Task: estimate the GGA-PBE result for the cadmium telluride CdTe.
Answer: cell volume per atom 36.4 Å³/atom
Experiment gives it a volume of 34.01 Å³/atom (diffraction).

Q: What does GGA-PBEsol give for Hg₂Zn₅S₆Te (No. 160) ((0001)-plane biaxial strain: -2%)?
A: The cell volume per atom is 21.5 Å³/atom.

Task: estimate the GFN1-xTB (tight binding) result for the silver chloride AgCl (No. 186).
Answer: cell volume per atom 27.7 Å³/atom
When AgCl (Fm-3m) is measured, the volume is 21.33 Å³/atom (diffraction).

Task: estimate the rigid-ion Morse (force field) result for the barium strontium titanium oxide BaSrTi₂O₆ (No. 160) ((0001)-plane biaxial strain: -3%) (remark: doubtful).
Answer: cell volume per atom 11.9 Å³/atom

Task: estimate the GGA-PBE result for B2 WMo (No. 221) ((001)-plane biaxial strain: -0.75%).
Answer: cell volume per atom 15.8 Å³/atom

Task: estimate the Stillinger-Weber (force field) result for Hg2SSe (P-4m2).
Answer: cell volume per atom 26.6 Å³/atom

Q: What does PET-OMat-S (machine-learned potential) give for Cd₄SnS₃Te₂ (No. 107) (0.5 GPa)?
A: The cell volume per atom is 25.0 Å³/atom.

Task: estimate the LDA result for HgPbAsBi (No. 160).
Answer: cell volume per atom 33.3 Å³/atom

Task: estimate the SevenNet-l3i5 (machine-learned potential) result for the magnesium scandium oxide MgSc₂O₄ (No. 139).
Answer: cell volume per atom 11.3 Å³/atom

Q: What does GGA-PBEsol give for the copper cadmium tin oxide Cu₂CdSnO₄ (No. 12)?
A: The cell volume per atom is 13.9 Å³/atom.

Q: What does SevenNet-0 (machine-learned potential) give for the lithium tin nitride LiSnN (No. 186)?
A: The cell volume per atom is 16.3 Å³/atom.

Task: estimate the GGA-PBEsol result for TaNb₂CN₂ (No. 156) ((0001)-plane biaxial strain: +1%).
Answer: cell volume per atom 11.0 Å³/atom